First-principles data

According to r²SCAN, monoclinic ordered Mg₀.₂₅Zn₀.₇₅O [Cm] has a computed smallest direct gap of 1.809 eV. In experiments on Mg0.25Zn0.75O (alloy, wurtzite, P63mc), the band gap is 3.8 eV (film, 300 K, optical absorption).